Q: What does PBE give for Ta2O5 (space group Cmmm)?
A: The calculated band gap is 2.03 eV.
In the lab, Ta2O5 (phase not stated) shows a band gap of 4.1 eV (approximate value).

Q: What does rVV10 give for the MgS2 (11-20) surface (space group R-3m, #166) (film thickness 3.9 Å)?
A: The electron affinity is 4.01 eV.

Q: What does LDA give for Na3BSeS2 (space group C2/c, #15)?
A: The energy of mixing from Na3BS3 and Na3BSe3 in the C2/c structure is 3.726 meV/atom.

Q: What does r2SCAN give for Mo substituting for Ta in Ba4Ta2O9 (space group P63/m) (1 in 4)?
A: The net spin moment of the cell is 1 μB and the largest spin moment on one atom is 0.412 μB.

Task: estimate the PBE result for V_Ga× (site 2 of 4) in Ga2AlAs3 (space group P1, #1) (24-atom supercell, referenced to the pure elements) (remark: doubtful: it includes the strain energy of another functional's geometry).
Answer: formation energy 3.01 eV

Task: estimate the PET-OMat-S (machine-learned potential) result for the MnPdNiAl (110) surface (space group P4mm, #99) (film thickness 6.3 Å).
Answer: surface energy 1.42 J/m²

Q: What does HSE06@PBE give for the silicon (001) surface (H-terminated 5.4 Å slab)?
A: The calculated band gap is 2.72 eV.
In experiments on bulk Si (diamond cubic, Fd-3m), the band gap is 1.1 eV.

Q: What does SCAN give for pyrite-type nickel disulfide (space group Pa-3, #205)?
A: The density of states within about 0.4 eV of the Fermi level is 0.706 states/eV per atom.

Q: What does SevenNet-l3i5 (machine-learned potential) give for WC-type vanadium nitride?
A: The formation energy is -1.20 eV per atom.
In experiments on VN (Fm-3m), the formation enthalpy is -217.9 kJ/mol (298 K, Kubaschewski thermochemical tables).

Task: estimate the PBEsol result for rock-salt BaO (space group Fm-3m).
Answer: calculated band gap 1.86 eV
As measured, BaO (Fm-3m) has a band gap of 3.8 eV.

Q: What does MS2 give for γ-tellurium dioxide?
A: The calculated band gap is 3.01 eV.
As measured, TeO2 (α, P41212) has an optical gap of 3.75 eV.

Task: estimate the r2SCAN result for the (100) surface of lautite (CuAsS) (space group Pnma) (5.6 Å film).
Answer: ionization potential 4.59 eV

Q: What does PBEsol give for the (10-10) surface of Ti2Ga (space group P63/mmc) (15.5 Å film)?
A: The mean distance to the nearest neighbour is 2.599 Å, the distance between the film's outermost nuclei is 14.28 Å and the shortest distance between two atoms is 2.556 Å.

Q: What does PBEsol give for the nickel (111) surface (film thickness 4.0 Å) (remark: doubtful: it includes the strain energy of another functional's geometry)?
A: The surface energy is 2.26 J/m².
Experimentally, Ni (Fm-3m) has a mean surface energy of 2.28 J/m² (crystal-vapor).

Task: estimate the PBEsol result for N substituting for O (site 1 of 4) in BeCu3O4 (space group P3m1) (6.25% N).
Answer: density of states within about 0.4 eV of the Fermi level 0.806 states/eV per atom, spin polarisation near the Fermi level -3.69 %, net spin moment of the cell 1.72 μB and largest spin moment on one atom 0.387 μB

Q: What does r2SCAN give for the (001) surface of NiAl (space group P213) (11.6 Å film) (remark: doubtful: it includes the strain energy of another functional's geometry)?
A: The surface energy is 1.98 J/m².

Q: What does r2SCAN give for the InAlPSb (11-20) surface (space group R3m, #160) (film thickness 6.4 Å)?
A: The mean distance to the nearest neighbour is 2.466 Å, the distance between the film's outermost nuclei is 4.920 Å and the shortest distance between two atoms is 2.303 Å.

Q: What does BLYP give for Na2Mg2SbP (space group Cm, #8) (remark: doubtful: it includes the strain energy of another functional's geometry)?
A: The formation energy is -0.57 eV per atom.

Q: What does MACE-MPA-0 (machine-learned potential) give for the RuIr (110) surface (space group P4/mmm, #123) (film thickness 11.4 Å)?
A: The surface energy is 2.86 J/m².

Task: estimate the PBE+D3 result for the ordered AlP0.5Sb0.5 (11-20) surface (space group R3m, #160) (film thickness 16.6 Å).
Answer: electron affinity 4.19 eV

Task: estimate the PET-MAD-S 1.6 (machine-learned potential) result for the (11-20) surface of Zn5S3Se2 (space group R3m) (7.7 Å film).
Answer: surface energy 0.45 J/m²

Task: estimate the PBE result for the (11-20) surface of WC-type NbN (space group P-6m2) (8.9 Å film).
Answer: work function 4.09 eV
In experiments on NbN (phase not stated), the work function is 3.92 eV.

Task: estimate the WC result for Ir substituting for Pt (next to 4 Co and 8 Cu) in Co3Pt2Cu3 (space group P4mm) (25% Ir).
Answer: density of states within about 0.4 eV of the Fermi level 0.918 states/eV per atom, spin polarisation near the Fermi level -43.40 %, net spin moment of the cell 11.93 μB and largest spin moment on one atom 1.739 μB

Q: What does LDA give for ScZnInO4 (space group R3m, #160)?
A: The mean electron effective mass is 0.26 electron masses.

Q: What does PBE give for CuAu-ordered silver indium selenide (space group P-4m2, #115)?
A: The volume is 29.1 Å³ per atom.
In experiments on AgInSe2 (I-42d), the volume is 27.00 Å³/atom (diffraction).

Q: What does PBEsol give for yttrium tantalate (space group P21/c, #14)?
A: The formation energy is -3.28 eV per atom.
As measured, YTaO4 (M' monoclinic, P2/c) has a formation enthalpy of -2067 kJ/mol (powder, 298 K, oxide melt solution calorimetry with literature oxide enthalpies).

Task: estimate the PBEsol result for Ga_Ti in a sheet of ZrTiP2Cl2 (on 1 of 6 sublattice sites).
Answer: substitution energy 2.22 eV

Task: estimate the rev-vdW-DF2 result for a freestanding sheet of molybdenum trioxide-II (space group P21/m, #11) (2 monolayers).
Answer: hole mass (harmonic mean over directions) 1.196 m_e

Task: estimate the MACE-MPA-0 (machine-learned potential) result for MnSiSb2 (space group P3m1, #156) (remark: doubtful: it relaxed to a cell whose proportions differ from the given one's by over 8%).
Answer: shear modulus (Hill average) 6.41 GPa, Young's modulus (Hill average) 18.13 GPa, elastic constant C11 37.90 GPa, elastic constant C12 30.27 GPa, elastic constant C13 33.34 GPa and elastic constant C33 67.01 GPa

Q: What does PET-MAD-S 1.6 (machine-learned potential) give for Ga3PAs2 (space group Imm2, #44)?
A: The volume is 21.9 Å³ per atom.

Task: estimate the r2SCAN result for Se_Br in YBi2O4Br (space group P4/mmm, #123) (on 1 of 4 sublattice sites) (remark: doubtful).
Answer: net spin moment of the cell 1 μB and largest spin moment on one atom 0.641 μB

Task: estimate the PBEsol result for the W2MoSi6 (001) surface (space group C222, #21) (film thickness 19.8 Å).
Answer: mean distance to the nearest neighbour 2.511 Å, distance between the film's outermost nuclei 17.68 Å and shortest distance between two atoms 2.426 Å